Calculated properties

| Formula | Symmetry | Method | Result | observed |
|---|---|---|---|---|
| Ti4PbN2 | Cmcm | PET-OMAD-S (machine-learned potential) | Hill-averaged shear modulus G_H 83.30 GPa; isotropic Young's modulus in the Voigt–Reuss–Hill (VRH) scheme 214.6 GPa; VRH Poisson's ratio 0.288; polycrystalline longitudinal sound velocity 6.059 km s⁻¹; polycrystalline transverse sound velocity 3.306 km s⁻¹; Debye temperature from elastic constants 463.6 K | - |
| Ta5Fe | P4/mmm, no. 123 | EAM (force field) | Hill-averaged shear modulus G_H 59.67 GPa; isotropic Young's modulus in the Voigt–Reuss–Hill (VRH) scheme 160.6 GPa; elastic stiffness coefficient c11 207.6 GPa; elastic stiffness coefficient c12 152.8 GPa; elastic stiffness coefficient c13 145.1 GPa; elastic stiffness coefficient c33 263.1 GPa | - |
| PdCoCu4 | Pmmm | SevenNet-l3i5 (machine-learned potential) | Hill-averaged shear modulus G_H 55.00 GPa; isotropic Young's modulus in the Voigt–Reuss–Hill (VRH) scheme 150.8 GPa; VRH Poisson's ratio 0.370; polycrystalline longitudinal sound velocity 5.305 km s⁻¹; polycrystalline transverse sound velocity 2.406 km s⁻¹; Debye temperature from elastic constants 350.6 K | - |
| NaUO3 (sodium uranate(V)) | Pm-3m, no. 221 | GGA-PBEsol | Hill-averaged shear modulus G_H 61.85 GPa; isotropic Young's modulus in the Voigt–Reuss–Hill (VRH) scheme 162.1 GPa; elastic stiffness coefficient c11 300.0 GPa; elastic stiffness coefficient c12 63.66 GPa; elastic stiffness coefficient c44 38.87 GPa; largest local spin magnetic moment μ_spin 0.826 μ_B | NaUO3 (Pnma): ordered moment 0.2 μB (for U, roughly, at a low temperature, by neutron diffraction, on a powder) |